Computed values

Within SevenNet-0 (machine-learned potential), Ti₆C₅S (space group #12) is found to have a bulk modulus B of 238 GPa.
Within SevenNet-0 (machine-learned potential), MnAu₃Mg (space group #11) is found to have a bulk modulus B of 102 GPa.
Within PET-OMat-S (machine-learned potential), La₃BiSe₂ (space group #164) is found to have a bulk modulus B of 59 GPa.
Within r2SCAN, Sc₅Ag₄Cd (space group #123) is found to have a bulk modulus B of 85 GPa.
Measurements on Ar (Fm-3m) find a bulk modulus of 2.67 GPa. fcc Ar was studied in HSE06+D3, where its bulk modulus B equals 2 GPa.
FeIrNi₆ (space group #123) was studied in LDA, where its bulk modulus B equals 260 GPa.
Within PET-OMat-S (machine-learned potential), Ir₁₂Co₂Ni (space group #87) is found to have a bulk modulus B of 295 GPa.
Sn₆Ge₅C (space group #156) was studied in PET-MAD-S 1.6 (machine-learned potential), where its bulk modulus B equals 51 GPa.
Hf₅Mn₃ (space group #123) was studied in PET-OMat-S (machine-learned potential), where its bulk modulus B equals 117 GPa.
Ba2SnIn (space group Cm) was studied in PET-MAD-S 1.6 (machine-learned potential), where its bulk modulus B equals 19 GPa.
Pt₂Cu₇ (space group #162) was studied in r2SCAN, where its bulk modulus B equals 185 GPa.
Within MACE-MPA-0 (machine-learned potential), ScMnSnN (space group #187) is found to have a bulk modulus B of 76 GPa.
TiIr2Ga (space group I4/mmm) was studied in PBEsol, where its bulk modulus B equals 255 GPa.
Within r2SCAN, Ca₄Pd₃PtZn₂ (space group #5) is found to have a bulk modulus B of 73 GPa.
W2FePt9 (space group P4/mmm) was studied in PET-OMat-S (machine-learned potential), where its bulk modulus B equals 239 GPa.
Within PET-OMat-S (machine-learned potential), Hg₂Zn₄SeTe₅ (space group #156) is found to have a bulk modulus B of 39 GPa.
Within r2SCAN, K₅CuO₂Te (space group #123) is found to have a bulk modulus B of 25 GPa.
Within PET-OMat-S (machine-learned potential), CoNi5Ti (space group I4mm) is found to have a bulk modulus B of 183 GPa.
CsLiInBi (space group #160) was studied in PET-OMAD-S (machine-learned potential), where its bulk modulus B equals 16 GPa.
Within r2SCAN, Li₄CoN₂ (space group #71) is found to have a bulk modulus B of 52 GPa.
Within BLYP, CsBrF₂ (space group #194) is found to have a bulk modulus B of 13 GPa.
MnAu₅ (space group #38) was studied in PET-OMat-S (machine-learned potential), where its bulk modulus B equals 126 GPa.
Within r2SCAN, W2RuPd2Si4 (space group P3m1) is found to have a bulk modulus B of 172 GPa.
SnGe₂O₄ (space group #26) was studied in MACE-MPA-0 (machine-learned potential), where its bulk modulus B equals 63 GPa.
Zr₅In₂C₃ (space group #166) was studied in PET-OMAD-S (machine-learned potential), where its bulk modulus B equals 122 GPa.
Within PET-OMat-S (machine-learned potential), HfNi₃Si₄ (space group #6) is found to have a bulk modulus B of 148 GPa.
Experiment gives HfN (Fm-3m) a bulk modulus of 306 GPa (rock salt, from single-crystal elastic constants). Within CHGNet 0.3.0 (machine-learned potential), rock-salt HfN is found to have a bulk modulus B of 248 GPa.
RbKNaSb (space group #186) was studied in r2SCAN, where its bulk modulus B equals 15 GPa.
RbInI₄O₁₂ (space group #5) was studied in MACE-MPA-0 (machine-learned potential), where its bulk modulus B equals 12 GPa.
Fe₁₀CoPt (space group #2) was studied in EAM (force field), where its bulk modulus B equals 194 GPa.
Within r2SCAN, Mg₂Y₆N (space group #225) is found to have a bulk modulus B of 53 GPa.
Within PET-OMat-S (machine-learned potential), Y₂CoTiO₆ (space group #148) is found to have a bulk modulus B of 118 GPa.